First-principles data

With PBEsol, we obtain for rock salt magnesium selenide (No. 225) (remark: without LO-TO splitting) an ω$_{max}$(Γ) of 190 1/cm. With GFN1-xTB (tight binding), we obtain for diamond (carbon) (+2% biaxial strain in the (001) plane) a mean atomic volume of 6 Å3/atom. When unstrained C (Fd-3m) is measured, the volume is 5.67 Å³/atom (313 K, diffraction). With EAM (force field), we obtain for NiPtFe$_{2}$ (No. 47) a mean atomic volume of 12 Å3/atom. Calculations on lead scandium niobate (No. 25) with PBE (remark: doubtful) yield a reciprocal of the direction-averaged inverse hole effective mass of 0.536 m₀. Calculations on 3R-molybdenum diselenide (+1% biaxial strain in the (0001) plane, other dimensions held) with LDA yield an E$_{strained}$ − E$_{unstrained}$ of 2.865 meV atom⁻¹ and a ⟨σ$_{∥}$⟩ (tension positive) of 2.295 GPa. With PBE+U, we obtain for V$_{2}$Li$_{4}$Na$_{2}$O$_{7}$ (No. 5) a maximum atom-resolved spin moment of 1.010 Bohr magnetons. Calculations on LiNbO3-type nickel titanate (-1% biaxial strain in the (0001) plane) with PET-OMat-S (machine-learned potential) yield a mean atomic volume of 10 Å3/atom. In the lab, unstrained NiTiO3 (R-3) shows a volume of 10.08 Å³/atom (diffraction). With optB86b-vdW, we obtain for a nanosheet of Sn$_{2}$SSe$_{2}$Te (remark: doubtful) an electron work function of 5.6 eV. Calculations on Cr$_{2}$GaCuSe$_{6}$ (No. 146) with PBE yield a magnetic moment per atom of 0.4 μB/atom. Calculations on BiCo$_{2}$CuO$_{4}$ (No. 12) (at 5 GPa) with r2SCAN (remark: doubtful) yield a density of states within about 0.2 eV of the Fermi energy of 0.248 states/eV per atom. Calculations on GaIn$_{2}$Sb$_{3}$ (No. 119) with PET-MAD-S 1.6 (machine-learned potential) yield a frequency of the lowest Γ-point optical mode (negative values denote imaginary frequencies) of 46.21 1/cm. Calculations on Cr2CN (P-6m2) (+1.2% biaxial strain in the (10-10) plane) with PBEsol yield a calculated band-gap energy of 0.0 eV. With MACE-MPA-0 (machine-learned potential), we obtain for AlAgAs₂P₂ (C2) an incompressibility of 40 GPa. Calculations on Co$_{6}$NbTa (No. 123) with PBE yield a density of states within about 0.2 eV of the Fermi energy of 0.996 states/eV per atom. Calculations on LaNi2SnSi (I4mm) with PET-OMat-S (machine-learned potential) yield a C$_{11}$ of 151.3 GPa, a C$_{12}$ of 66.22 GPa, a C$_{13}$ of 83.99 GPa, a C$_{33}$ of 120.7 GPa and a C$_{44}$ of -125.5 GPa. With PBEsol, we obtain for Al$_{2}$GaInP$_{4}$ (No. 156) (-1.5% biaxial strain in the (0001) plane) an out-of-plane strain ε$_{⊥}$ for the (0001) orientation of 0.761 %.